GGA-PBEsol predicts that TiIrCoGe (No. 119) (uniaxial [001] strain of +2%) has a strain energy Es of 4.107 meV per atom and a longitudinal stress in uniaxial tension (+) or compression (−) of 5.089 GPa.
r²SCAN gives V5Ni (No. 65) (at 3 gigapascals) a lowest zone-center optical phonon frequency (negative if imaginary) of 146.1 cm⁻¹.
r²SCAN gives Ca3Al2O6 (I4/mmm) (at 6 GPa) a lowest zone-center optical phonon frequency (negative if imaginary) of 136.6 cm⁻¹, a direction-averaged optical dielectric constant of 3.386, a polarization-averaged long-wavelength refractive index of 1.840 and a signed birefringence (nε − nω) of 0.033. Measurements on Ca3Al2O6 (Pa-3) at ambient pressure find a refractive index of 1.71 (at 589 nm, 298 K).
rev-vdW-DF2 gives 1T-hafnium disulfide (No. 164) (uniaxial [11-20] strain of +0.75%) a strain energy Es of 0.469 meV per atom and a longitudinal stress in uniaxial tension (+) or compression (−) of 0.994 GPa.
PET-OMAD-S (machine-learned potential) gives Ir2SbAsSe2 (P21) (-2.25% uniaxial strain along [001], other dimensions held) a strain energy Es of 8.910 meV per atom and a longitudinal stress in uniaxial tension (+) or compression (−) of -6.956 GPa.
HSE predicts that ZrCrN (No. 129) has an E_form of -0.8 eV/atom.
GGA-PBEsol predicts that Ca3Hg2Ga (No. 123) (lattice parameters set to Ca3Ag2Ga values) has a mean distance to the closest neighbouring atom of 3.135 angstrom and a Hg-site bond length averaged over the 8 nearest neighbours of 3.164 angstrom.
r2SCAN+SOC predicts that SrRuP (No. 129) has a calculated band gap of 0.0 eV.
HISS+SOC predicts that Sr2CuInO3S (No. 129) has a calculated minimum vertical band gap of 2.745 eV. Experimentally, it has a band gap of 2.29 eV (powder, diffuse reflectance).
DD-r2SCANH gives TiSi3C4 (No. 25) (+1% equibiaxial strain in (001), other strain components zero) a calculated band gap of 2.3 eV.
PET-OMat-S (machine-learned potential) predicts that Ti3VC3N (R3m) has a V/N of 10 Å³/atom.
HSE gives Ce3GaO (Pm-3m) (remark: doubtful) a V/N of 24 Å³/atom.
GGA-PBEsol gives Cu2HgPbSe4 (No. 121) a lowest zone-center optical phonon frequency (negative if imaginary) of 38.73 cm⁻¹.
GGA-PBEsol gives CaInAlCl6 (No. 149) an elastic stiffness coefficient c44 of 7.88 GPa, an ω_max(Γ) of the simulation cell of 341.0 cm⁻¹, a Poisson's ratio (Voigt–Reuss–Hill average) of 0.345, a vL (polycrystal) of 3.351 km s⁻¹, a transverse elastic wave velocity in the polycrystal of 1.629 km s⁻¹ and a Debye temperature derived from elastic moduli of 178.7 K.
LDA gives ordered Sc0.25In0.25Ga0.5N (No. 156) a calculated minimum vertical band gap of 1.248 eV.
HSE gives Nb2Pd (No. 69) (remark: doubtful: differences from other cells or methods may come from unequal k-meshes, smearings or other settings; without LO-TO splitting) a maximum zone-center phonon frequency (no LO-TO splitting) of 231 cm⁻¹.